{"compound": "orthorhombic K₂TeOF₄", "space_group": "Cmcm", "system": "pressure: 3 GPa", "method": "DFT (PBE)", "calculated Eg [eV]": 4.77}
{"compound": "anatase (titanium dioxide)", "system": "-1.6% (100) biaxial strain", "method": "mBJ", "calculated Eg [eV]": 3.17, "expt.": "unstrained TiO2 (anatase, I41/amd): band gap 3.2 eV"}
{"compound": "monoclinic Ti₄SiGe₃", "space_group": "Cm", "method": "DFT (PBEsol)", "calculated Eg [eV]": 0.00}
{"compound": "Ge2Si", "space_group": "Imm2", "system": "at 4 GPa", "method": "hybrid DFT (HSE06)", "calculated Eg [eV]": 1.02}
{"compound": "orthorhombic HfSnO₄", "space_group": "Cmmm", "system": "shear strain of +3% between the [010] and [001] directions", "method": "DFT (PBEsol)", "calculated Eg [eV]": 2.29}
{"compound": "cubic palladium ditelluride", "space_group": "Pa3̄", "system": "pressure: 1 GPa", "method": "DFT (PBEsol)", "calculated Eg [eV]": 0.00, "expt.": "PdTe2 (P-3m1) at ambient pressure: band gap 0 eV (a metal, no gap)"}
{"compound": "rhombohedral MgZnO₂", "space_group": "R3̄m", "system": "-2.4% axial strain in the [11̄00] direction", "method": "DFT (PBE)", "calculated Eg [eV]": 2.64, "expt.": "MgZnO2 (alloy, P63mc): band gap 4.5 eV (film)"}
{"compound": "orthorhombic Mn₂FeNi₃", "space_group": "Pmmm", "method": "LAK", "calculated Eg [eV]": 0.00}
{"compound": "SbNbS4", "space_group": "P-6m2", "system": "-1% biaxial strain in the (0001) plane", "method": "PBE+D3(BJ)", "calculated Eg [eV]": 0.00}
{"compound": "BaZnF4", "space_group": "R-3m", "method": "r²SCAN0", "calculated Eg [eV]": 7.15}
{"compound": "cubic terbium dihydride", "space_group": "Fm3̄m", "system": "-2.25% biaxial (111) strain at constant perpendicular cell length", "method": "DFT (PBEsol)", "remark": "not the ground state", "calculated Eg [eV]": 0.00}
{"compound": "rhombohedral ZrMoN₂", "space_group": "R3̄m", "system": "shear strain of +6.75% between the [0001] and [112̄0] directions", "method": "DFT (PBE)", "calculated Eg [eV]": 0.00}